DFT results

compound & space group & case & theory & remark & result & expt. \\
\hline
orthorhombic GeSi3O8 & Pmmm & - & DFT-PBEsol & - & formation energy -2.50 eV per atom & - \\
tetragonal WCu2 & I4/mmm & - & DFT-r2SCAN & - & density of states within about 0.2 eV of the Fermi level 0.512 states/eV per atom; mean Fermi velocity 5.745 10⁵ m/s & - \\
trigonal Nb3Sn2S5Se5 & P3m1 & - & rVV10 & - & bulk modulus 41 GPa & - \\
tetragonal Ta2Co & I4/mcm & ε_biax = -2% in the (110) plane & r²SCAN+SOC & doubtful: the average over energy may be far from the value at the Fermi level itself, and can even change the other way & density of states within about 0.2 eV of the Fermi level 0.798 states/eV per atom & - \\
Sc3GaO6 & P-3m1 & - & DFT-PBEsol & - & calculated band gap 2.48 eV & - \\
trigonal SbSBr & P3m1 & - & r²SCAN+D3(BJ) & - & volume 28.1 Å³ per atom & SbSBr (Pnma): volume 26.18 Å³/atom (diffraction) \\
trigonal Mg2HgZnS4 & P3m1 & - & OFR2 & - & volume 22.3 Å³ per atom & - \\
tetragonal KN3 & I4/mcm & - & DFT-r2SCAN & - & volume 16.3 Å³ per atom & volume 16.62 Å³/atom (diffraction) \\